First-principles data

## ThBa3Se7 (#44), using the r2SCAN-rVV10 relaxed structure
hybrid DFT (HSE06) results
calculated band gap: 1.76 eV

## Bi12GeO20 (I23), on the r2SCAN structure
G0W0 from r2SCAN results
calculated band gap: 3.83 eV
experimental value: band gap 3.25 eV (photoconductivity)

## rhodochrosite (MnCO3) (R-3c)
PBE0 results
calculated band gap: 6.25 eV

## VCl3 (#148)
HSEsol results
calculated band gap: 2.40 eV
experimental value: VCl3 (R-3): band gap 2.08 eV (film, 1 layer, 4.3 K, scanning tunnelling spectroscopy)

## NbI5 (P-1), on the r2SCAN+rVV10 structure
CAM-B3LYP results
calculated band gap: 3.74 eV
experimental value: NbI5 (phase not stated): band gap 1.0 eV

## crocoite (CrPbO4)
BLYP results
calculated band gap: 1.98 eV
experimental value: band gap 2.3 eV

## alpha-BeH2 (Ibam)
r2SCAN+D4 results
calculated band gap: 5.98 eV

## LaSbS2Br2 (P21/c)
r2SCAN+D4 results
calculated band gap: 2.49 eV

## 3R-AlCuO2
PBE0 results
calculated band gap: 4.24 eV

## Ti3Na2O7 (#11), at the r2SCAN geometry
HISS results
calculated band gap: 5.61 eV
experimental value: optical gap 3.7 eV (pristine, undoped, UV-vis diffuse reflectance)

## orthorhombic Ag2SO4 (#70)
r2SCAN+rVV10 results
calculated band gap: 1.64 eV
experimental value: optical gap 3.86 eV (at room temperature, by diffuse reflectance, on a polycrystalline sample)

## Pr2Te4O11 (#15)
MS2 results
remark: 4f levels left out
calculated band gap: 3.60 eV

## AgTlTe2 (#119)
hybrid DFT (HSE06) results
calculated band gap: 0.00 eV
experimental value: AgTlTe2 (phase not stated): band gap 0.6 eV

## Sn2Na3ClF6 (#167)
HSE06+D3 results
calculated band gap: 4.12 eV
experimental value: band gap 3.88 eV (UV-vis-NIR diffuse reflectance)

## Mg2Si (#225)
r2SCAN0 results
calculated band gap: 1.29 eV
experimental value: band gap 0.78 eV (optical indirect gap)

## CsCl-type TlCl
r2SCANh results
calculated band gap: 3.02 eV
experimental value: band gap 3.2 eV (single crystal, luminescence excitation spectra)